DFT results

Calculations on TiAuZn2 in F-43m with LAK yield a formation energy of -0.2 eV/atom.
Calculations on AuInS2 in R-3m with r2SCAN yield a formation energy of -0.5 eV/atom.
With r2SCAN, we obtain for BaIrSnO6 in P312 (remark: not the ground state) a formation energy of -1.7 eV/atom.
Calculations on CaRhAl4Si2 in P4/mmm with SG4 yield a formation energy of -0.5 eV/atom.
With MACE-MPA-0 (machine-learned potential), we obtain for CaPt2Ge2 in I4/mmm a formation energy of -0.7 eV/atom.
With PET-OMat-S (machine-learned potential), we obtain for Ti2Pd2GeSi in R3m a formation energy of -0.6 eV/atom.
Calculations on MnGa2Al6 in P-62m with MACE-MPA-0 (machine-learned potential) yield a formation energy of -0.1 eV/atom.
Calculations on Ti3LiAl2 in Cmmm with PBEsol yield a formation energy of -0.1 eV/atom.
Calculations on TiAu2 in I4/mmm with SCAN+rVV10 yield a formation energy of -0.7 eV/atom.
With PBEsol, we obtain for MnPt5 in Cmmm a formation energy of -0.2 eV/atom.
Calculations on Be2Zn2Te3Se in Pm with PBEsol yield a formation energy of -0.4 eV/atom.
With PBEsol, we obtain for Sr2IrRhN2 in Pmmm a formation energy of -0.6 eV/atom.
Calculations on Y2Zr2Ir4AlGa in C222 with PBEsol yield a formation energy of -0.8 eV/atom.
With r2SCAN, we obtain for WNbGe2Si2 in Cm a formation energy of -0.2 eV/atom.
With PBEsol, we obtain for HfPtNiZn in F-43m a formation energy of -0.6 eV/atom.
With rVV10, we obtain for La2GaAl in R3m a formation energy of -0.3 eV/atom.
Calculations on CdAgBi in P63mc with WC (remark: doubtful: it includes the strain energy of another functional's geometry) yield a formation energy of 0.1 eV/atom.
With r2SCAN, we obtain for Y2Ga3Al3 in Pmmm a formation energy of -0.5 eV/atom.
Calculations on Sc3IrIn2Al3 in P-62m with LDA+SOC (remark: doubtful: it includes the strain energy of another functional's geometry) yield a formation energy of -0.7 eV/atom.
Calculations on Cu2Au in Immm with PBEsol yield a formation energy of 0.0 eV/atom.
With PBEsol, we obtain for HfTi5C3N3 in P4mm a formation energy of -1.4 eV/atom.
Calculations on NbTaAl2 in Cmmm with PBEsol yield a formation energy of -0.3 eV/atom.
Calculations on TaOI3 in C2/m with r²SCAN+D3(BJ)-ATM (remark: doubtful: it includes the strain energy of another functional's geometry) yield a formation energy of -1.5 eV/atom.
Calculations on Zr2Ni2Sn in Cmmm with AM05 yield a formation energy of -0.6 eV/atom.
With PBEsol, we obtain for Sc2GeTe in P63/mmc a formation energy of -1.1 eV/atom.
With HSE06, we obtain for In2Al4P3Bi3 in P3m1 (remark: doubtful: it includes the strain energy of another functional's geometry) a formation energy of -0.2 eV/atom.
Calculations on VHf2WC4 in Pmmm with PBEsol yield a formation energy of -0.5 eV/atom.
Calculations on TiPd3 in I4/mmm with r2SCAN yield a formation energy of -0.6 eV/atom. In experiments on TiPd3 (P63/mmc), the formation enthalpy is -260 kJ/mol, or -0.6737 eV/atom (powder, direct synthesis calorimetry).
With RPA@r²SCAN, we obtain for Ti2MoPd in Fm-3m a formation energy of -0.4 eV/atom.
With SCAN+rVV10, we obtain for Pd3In2 in I4/mmm a formation energy of -0.5 eV/atom.
Calculations on MnInSi in Pmmm with r2SCAN yield a formation energy of 0.2 eV/atom.
With r²SCAN+SOC, we obtain for TiPtZn in P4/nmm a formation energy of -0.6 eV/atom.